PET-OMat-S+D3(BJ) (machine-learned potential) predicts that Al₃As₂Sb (#119) has a volume of 24.8 Å³/atom. Measurements on unstrained CsCl (Pm-3m) find a volume of 34.84 Å³/atom (diffraction). PW91 gives α-CsCl (#221) (+1% isotropic strain within the (111) plane) a volume of 37.0 Å³/atom. GFN1-xTB (tight binding) predicts that SnGe (P63mc) has a volume of 28.3 Å³/atom. As measured, unstrained V3S4 (P63/m) has a volume of 16.99 Å³/atom (295 K, diffraction). CHGNet 0.3.0 (machine-learned potential) gives V3S4 (P63/m) (+1.6% uniaxial strain along [11-20]) a volume of 16.7 Å³/atom. PET-OMat-S (machine-learned potential) predicts that Mn₄SiGe₃ (#146) (+3% isotropic strain within the (112̄0) plane) has a volume of 13.7 Å³/atom. Experimentally, FeNi (P4/mmm) has a volume of 11.49 Å³/atom (diffraction). DFT-PBE predicts that FeNi (#221) has a volume of 11.6 Å³/atom. Measurements on Ru (P63/mmc) find a volume of 13.57 Å³/atom (diffraction). revPBE predicts that hcp Ru (#194) has a volume of 13.9 Å³/atom. DFT-PBEsol gives NiPdGeSi (#6) a volume of 13.9 Å³/atom. DFT-PBE predicts that SnMnBa₂O₆ (#164) ([0001] axis strained uniaxially by -1%) has a volume of 15.8 Å³/atom. MACE-MPA-0 (machine-learned potential) predicts that La2PtO4 (I4/mmm) has a volume of 15.3 Å³/atom. CHGNet 0.3.0+D3(BJ) (machine-learned potential) predicts that AlScYN₃ (#107) (pressure: 6 GPa) has a volume of 11.3 Å³/atom. DFT-PBEsol gives V₄HfC₃ (#194) a volume of 10.9 Å³/atom. DFT-PBEsol gives InMgTe₂I (#10) a volume of 32.1 Å³/atom. PET-MAD-S 1.6 (machine-learned potential) predicts that Ag₄NaSb₂ (#166) has a volume of 22.4 Å³/atom. DFT-PBE gives Ta₂VN₃ (#187) a volume of 10.3 Å³/atom. DFT-PBEsol gives SnGe4SeTe4 (R3m) (+1.5% uniaxial strain along [0001]) a volume of 26.5 Å³/atom.